First-principles data

PBE predicts that BaMg2P2 (space group P-3m1) (+1.2% biaxial strain in the (10-10) plane) (remark: without LO-TO splitting) has a maximum zone-center phonon frequency (no LO-TO splitting) of 292 cm^-1.
PBE+D3(BJ) predicts that TiW2MoS8 (space group P3m1, trigonal) (-3% uniaxial strain parallel to [11-20]) has an atomic volume of 17 A^3/atom.
PBEsol predicts that Sc2GaN3 (space group P-3m1, trigonal) (+0.5% isotropic strain within the (0001) plane) has an ε(0) of 47.
PBE gives MoWO6 (space group P4mm, tetragonal) (-2.4% uniaxial strain parallel to [110]) a cell parameter a of 5.258 Å, a unit-cell parameter c of 4.164 Å, a mass density of 5.422 g/cm^3, a d_min(O–first shell) of 1.708 Å and an average strain perpendicular to the loading direction of 1.031 %.
HSEsol predicts that a two-dimensional crystal of SnGeSe4 (-2.4% equibiaxial in-plane strain) (remark: doubtful: the step to a band edge, which was taken from another method's bands, may not hold here) has a computed E_g^dir of 0.791 eV.
r²SCAN predicts that HfVSe4 (space group P-3m1, trigonal) has a net magnetic moment μ of 0.2 μ_B/atom.
PBEsol predicts that Sr2PNbTe6 (space group P-3m1, trigonal) has an atomic volume of 30 A^3/atom.
PBE+D4 predicts that AlInGa4P4As2 (space group Cm, monoclinic) (+2% isotropic strain within the (100) plane) has a m_h* (harmonic average over directions) of 0.176 mₑ.
HSE06@PBE predicts that Mg4SeTe3 (space group P-4m2) has a computed electronic band gap of 3.0 eV.
SevenNet-0 (machine-learned potential) gives NbRuCoAl (space group P4mm, tetragonal) (-0.8% isotropic strain within the (001) plane) (remark: doubtful: it relaxed to a cell whose proportions differ from the given one's by over 8%) an atomic volume of 14 A^3/atom.
vdW-DF predicts that CuAu-ordered GaAlN2 (space group P-4m2, tetragonal) (+2% isotropic strain within the (001) plane) has an atomic volume of 12 A^3/atom.
PET-OMat-S+D3(BJ) (machine-learned potential) gives Sb6S2Se3Te4 (space group Cm, monoclinic) a B_0 of 31 GPa.
SevenNet-0 (machine-learned potential) predicts that LiRuN (space group P6_3mc, hexagonal) has a lowest optical phonon frequency at Γ (imaginary shown as negative) of 23.15 cm^-1.
SevenNet-l3i5 (machine-learned potential) gives Al2AgCuCl8 (space group P-4) an elastic stiffness coefficient c44 of 4.56 GPa.
HSE06 predicts that a two-dimensional crystal of La2TeI2 (remark: doubtful: this k-mesh is coarse for a metal) has an E_vac − E_F of 3.7 eV.
In the lab, ZnCr2O4 (spinel, Fd-3m) shows a bulk modulus of 183.1 GPa. rigid-ion Morse (force field) predicts that zinc chromite (space group I4_1/amd, tetragonal) (remark: doubtful) has a B_0 of 197 GPa.